Calculated properties

When alpha-Ga2O3 (R-3c) is calculated with HSE06@PBE, the calculated band gap is 4.40 eV. Measurements on Ga2O3 (R-3c) find a band gap of 5.1 eV (α, corundum).
We ran GGA-PBE on AuCuGe2 (P-3m1) and found that its density of states within about 0.2 eV of the Fermi level is 0.354 states/eV per atom and its mean Fermi velocity is 9.904 10⁵ m/s.
We ran GW (G0W0 from PBE) on YInSi2O7 (C2) and found that its calculated band gap is 5.87 eV.
We ran rSCAN on Cr<sub>2</sub>F<sub>5</sub> (C2/c) and found that its net moment is 1.00 μB per atom.
When KScZr<sub>2</sub>O<sub>6</sub> (Amm2) is calculated with mBJ, the hole mass (harmonic mean over directions) is 2.165 m_e.
When SnCdF<sub>4</sub> (R-3m) is calculated with GGA-PBE, the density is 5.543 g/cm³, the mean distance to the nearest neighbour is 2.399 Å, the lattice constant a is 4.047 Å, the lattice constant c is 19.46 Å and the mean distance from the Sn site to its 8 nearest neighbours is 2.508 Å.
When NbWV<sub>2</sub>O<sub>8</sub> (Cmm2) (no spin) is calculated with GGA-PBE, the density of states within about 0.4 eV of the Fermi level is 0.550 states/eV per atom.
When InP (P6<sub>3</sub>/mmc) is calculated with GGA-PBE, the density is 5.614 g/cm³, the mean distance to the nearest neighbour is 2.784 Å, the lattice constant a is 3.882 Å, the lattice constant c is 6.608 Å and the shortest distance from In to another atom is 2.784 Å. As measured, InP (F-43m) has a density of 4.787 g/cm³ (300 K).
We ran r²SCAN on Sc2TiFeO6 (Amm2) and found that its calculated band gap is 1.08 eV.
When an isolated sheet of SnS<sub>2</sub> is calculated with GGA-PBEsol, the electron affinity is 5.35 eV.
When TaVO4 (P-421m) (spins ferromagnetic) is calculated with r2SCAN+rVV10 (remark: doubtful: it includes the strain energy of another functional's geometry), the energy of formation is -3.01 eV per atom.
When a sheet of BiSBr (+1.5% biaxial strain in its plane) is calculated with GGA-PBE, the energy relative to the unstrained cell is 3.136 meV/atom and the mean in-plane stress, positive in tension is 0.844 N/m.
When Fe3Co2Mn (P4/mmm) (-1% biaxial strain in the (001) plane) is calculated with GGA-PBE, the volume is 11.3 Å³ per atom.
We ran GGA-PBEsol on Ca2InSbO6 (P4/mmm) and found that its lowest optical phonon at the zone centre (negative if imaginary) is -136.9 cm⁻¹, its mean electronic relative permittivity is 4.351, its long-wavelength refractive index (mean over directions) is 2.086 and its birefringence (extraordinary less ordinary index) is 0.011.
We ran GGA-PBEsol on BaSrZr2O6 (P4/mmm) (-1% biaxial strain in the (001) plane) and found that its lattice constant a is 4.120 Å, its lattice constant c is 8.363 Å, its density is 5.888 g/cm³, its mean distance to the nearest neighbour is 2.235 Å, its shortest distance from Sr to its first shell of neighbours is 2.894 Å and its longest distance from Sr to its first shell of neighbours is 2.913 Å.
When WC-type VN is calculated with GGA-PBEsol, the mean Fermi velocity is 2.444 10⁵ m/s.
We ran GGA-PBE on Cr6AlSiC4 (P-6m2) and found that its density of states within about 0.4 eV of the Fermi level is 0.961 states/eV per atom, its spin polarisation near the Fermi level is 25.84 % and its largest spin moment on one atom is 1.244 μB.
When Mo<sub>4</sub>STe<sub>7</sub> (P3m1) (+1.5% shear strain between [1-100] and [11-20]) is calculated with rev-vdW-DF2, the mean distance to the nearest neighbour is 2.677 Å, the shortest distance from Te to its first shell of neighbours is 2.716 Å and the longest distance from Te to its first shell of neighbours is 2.745 Å.
We ran HSE on an isolated sheet of CdO (remark: doubtful: the step to a band edge, which was taken from another method's bands, may not hold here) and found that its electron affinity is 4.18 eV.
When Cs<sub>2</sub>PdC<sub>2</sub> (P-3m1) is calculated with GGA-PBE, the volume is 30.3 Å³ per atom. In the lab, Cs2PdC2 (P-3m1) shows a volume of 29.02 Å³/atom (diffraction).
We ran DFT-LDA on ScInSi2O7 (C2) (+2% biaxial strain in the (001) plane, other dimensions held) and found that its calculated smallest direct gap is 3.205 eV.
We ran revTPSS on PbGeCTe (R3m) (on the lattice of PbSiCTe) and found that its calculated band gap is 0.00 eV.
When ZrMoSiGe (P4/mmm) is calculated with PET-OMAD-S (machine-learned potential), the lowest optical phonon at the zone centre (negative if imaginary) is 42.01 cm⁻¹.
When γ-TiAl (P4/mmm) is calculated with GGA-PBEsol, the density of states within about 0.2 eV of the Fermi level is 0.899 states/eV per atom and the mean Fermi velocity is 3.733 10⁵ m/s.